Computed values

At the hybrid DFT (HSE06) level, potassium lutetium telluride (KLuTe$_{2}$) (P6$_{3}$/mmc, No. 194) shows a calculated direct band gap of 3.008 eV, a Voigt–Reuss–Hill shear modulus of 18.32 GPa, a VRH-averaged elastic modulus E of 45.67 GPa, an elastic constant C$_{11}$ of 58.18 GPa, an elastic constant C$_{12}$ of 18.61 GPa and an elastic constant C$_{13}$ of 16.27 GPa. According to HSE06+D3(BJ), ordered Mo$_{0.25}$W$_{0.75}$Se$_{1.75}$Te$_{0.25}$ (P3m1, No. 156) has a calculated direct band gap of 1.521 eV and a harmonic mean of the directional hole effective masses of 1.125 m0. According to evGW0@r2SCAN, C2A (Ca$_{2}$Al$_{2}$O$_{5}$) (Immm, No. 71) (on the lattice of Sr2Al2O5) has a calculated direct band gap of 4.862 eV. According to HSE12, C$_{3}$H$_{9}$ISn (P2$_{1}$/m, No. 11) has a calculated direct band gap of 5.137 eV. At the evGW0@r2SCAN level, Ca$_{5}$MgTe$_{5}$S (Cm, No. 8) (+1.5% biaxial strain in the (100) plane) shows a calculated direct band gap of 3.498 eV. At the SOGGA11-X level, In2Al6AsPSb6 (Cm) shows a calculated direct band gap of 2.288 eV. According to HSE06+D3(BJ), SnO (Pmn21) (-1% biaxial strain in the (100) plane) has a calculated direct band gap of 2.508 eV and a harmonic mean of the directional hole effective masses of 0.691 m0. In the lab, unstrained SnO (P4/nmm) shows a smallest direct gap of 2.27 eV. At the B3LYP level, C5H12Cl2N2Pd (P212121) shows a calculated direct band gap of 4.170 eV. At the GW (G0W0@HSE06) level, K3Ag3SbAs (R3m) (at 6 GPa) shows a calculated direct band gap of 1.434 eV and a median photon energy of the optical transitions of 3.497 eV. At the DFT (r2SCAN) level, SrCF (C2/m, No. 12) (-3% biaxial strain in the (001) plane) shows a calculated direct band gap of 4.213 eV. According to PBEsol+D3(BJ), BiI6InNa2 (R3, rhombohedral) has a calculated direct band gap of 1.692 eV. At the hybrid DFT (HSE06) level, cubic antiperovskite Sr$_{3}$SiO (Pm-3m, No. 221) shows a calculated direct band gap of 0.354 eV. In the lab, Sr3SiO (Pnma) shows an optical gap of 0.84 eV (from a Tauc plot for a direct gap, at room temperature, by diffuse reflectance, on a pressed powder). At the DFT-PBEsol level, Y$_{2}$S$_{2}$Te (I4/mmm, No. 139) shows a calculated direct band gap of 0.948 eV. According to DFT (r2SCAN), YLa2O4Cl (P4/mmm) has a calculated direct band gap of 3.706 eV. According to hybrid DFT (HSE06), Cu$_{2}$CaGeS$_{2}$Se$_{2}$ (C2, No. 5) has a calculated direct band gap of 2.260 eV. At the GW (G0W0@PBE) level, AsCl3 (R-3) (at 4 GPa) shows a calculated direct band gap of 5.316 eV.